Computed values

vdW-DF-C09 run on La2TiScO6 (P4/mmm) finished: density of states within about 0.2 eV of the Fermi energy = 0.384 states/eV per atom
MACE-MPA-0 (machine-learned potential) run on Ni3SSe2 (Cmcm) (remark: without LO-TO splitting) finished: ω_max(Γ) = 327 cm⁻¹
DFT-PBEsol run on MnP-type FeP (Pnma), +3% biaxial strain in the (010) plane finished: magnetic moment = 0.00 μ_B/atom
rigid-ion Morse (force field) run on TiSiO₄ (F4̄3m), (001) in-plane biaxial strain of +1.5% finished: E_strain = 2.434 meV atom⁻¹, mean biaxial stress (tension positive) = 1.294 GPa
DFT (LDA) run on GeSSe, sheet, lattice parameters set to TiSSe values finished: density of states within about 0.2 eV of the Fermi energy = 0.315 states/eV per atom
DFT-PBEsol run on Sn₂CdIn (Fm3̄m) finished: density of states within about 0.2 eV of the Fermi energy = 0.557 states/eV per atom
DFT-PBE run on Sn₃ZnO₄, sheet finished: harmonic average of the effective mass of holes over crystal directions = 4.085 m_e
HSE06@PBE run on SbSBr (Pnma) finished: theoretical VBM–CBM gap = 2.28 eV [experiment: band gap = 2.22 eV]
DFT-PBEsol run on Sr₂TiNbO₆ (P4/mmm), +2.4% uniaxial deformation along [001], cell otherwise fixed finished: mean distance to the closest neighbouring atom = 2.141 Å, shortest center-to-vertex distance in the Nb coordination polyhedron = 1.982 Å, largest Nb–ligand distance in the first coordination shell = 2.032 Å
DFT (LDA) run on zinc-blende SiGe finished: G_H = 58.66 GPa, E_VRH = 142.4 GPa, C11 = 140.8 GPa, C12 = 53.77 GPa, C44 = 71.65 GPa
DFT-r2SCAN run on LaYO3 (C2/m) (remark: doubtful) finished: electron effective mass m* = 1.14 m_e
MACE-MPA-0 (machine-learned potential) run on In₂ZnSnO₄ (P3̄m1) (remark: doubtful: it relaxed to a cell whose proportions differ from the given one's by over 8%) finished: G_H = 14.31 GPa, E_VRH = 37.85 GPa, C11 = 118.8 GPa, C12 = 47.27 GPa, C13 = 4.71 GPa, C33 = 37.73 GPa
EAM (force field) run on Ta₃WMo₂ (Amm2), -2.25% uniaxial deformation along [010] finished: average volume per atom = 16.6 Å³/atom
DFT-PBE run on B20 FeSi, (111) in-plane biaxial strain of +1% finished: unit cell dimension a = 4.470 Å, mass per unit volume = 6.244 g/cm³, mean distance to the closest neighbouring atom = 2.286 Å, shortest center-to-vertex distance in the Si coordination polyhedron = 2.269 Å, largest Si–ligand distance in the first coordination shell = 2.790 Å, ε_⊥ (normal to the (111) plane) = -0.533 % [experiment: unstrained FeSi (P213): density = 6.1 g/cm³ (300 K); unstrained FeSi (cubic B20, P213): a = 4.495 Å (X-ray diffraction)]
GW (G0W0 from PBE) run on rutile GeO₂, P = 12 GPa finished: theoretical VBM–CBM gap = 4.43 eV [experiment: GeO2 (rutile, P42/mnm) at ambient pressure: band gap = 4.68 eV]
optB88-vdW run on IrSi₂ (Fm3̄m), +1.2% uniaxial deformation along [001] finished: density of states within about 0.2 eV of the Fermi energy = 0.372 states/eV per atom, mean Fermi velocity ⟨v_F⟩ = 7.363 10⁵ m/s, E_strain = 0.158 meV atom⁻¹, uniaxial stress (tension positive) = 0.323 GPa